[DFT (r2SCAN)] GaHf2O4 in P21/c: net spin moment = 0.00 μB per atom
[DFT (r2SCAN)] Ga2 Mg2 O9 Tc2 in P-3c1, No. 165: net spin moment = 0.00 μB per atom
[r2SCAN+U] Ga1 Mn3 O6 in Ia-3, No. 206: net spin moment = 0.00 μB per atom
[r2SCAN+rVV10] HfGeAs2 in Cmcm: net spin moment = 0.00 μB per atom
[r2SCAN+rVV10] O5 Pb3 Zr1 in P21/m, No. 11: net spin moment = 0.00 μB per atom
[DFT (r2SCAN)] Fe1 O6 Ru1 Sr2 in C2/m, No. 12: net spin moment = 0.00 μB per atom
[DFT (r2SCAN)] Li6Mn2ON2S in P4bm: net spin moment = 0.00 μB per atom
[r2SCAN+rVV10] Al1 Ga1 Ni2 S5 in Cm, No. 8: net spin moment = 0.00 μB per atom
[r2SCAN+rVV10] α-bismuth: net spin moment = 0.00 μB per atom
[DFT (r2SCAN)] NiAu4S3 in C2/m: net spin moment = 0.00 μB per atom
[r2SCAN+rVV10] ScCr3As3 in C2/m: net spin moment = 0.00 μB per atom
[r2SCAN+U] Co2 F7 La1 in Cm, No. 8 (remark: the magnetic order is undecided): net spin moment = 0.60 μB per atom
[r2SCAN+rVV10] CdAl2SnAs4 in Pmn21: net spin moment = 0.00 μB per atom
[r2SCAN+U] Co2Au2O5 in C2/m (remark: the magnetic order is undecided): net spin moment = 0.39 μB per atom
[DFT (r2SCAN)] Al2 Fe1 Mn1 in I4/mmm, No. 139: net spin moment = 0.00 μB per atom; vs measured: Al2 Fe1 Mn1 (alloy, Pm-3m): saturation moment per atom = 0.4725 μB (5 K, vibrating sample magnetometry)
[DFT (r2SCAN)] Ca2 O1 Se1 in Pnma, No. 62: net spin moment = 0.00 μB per atom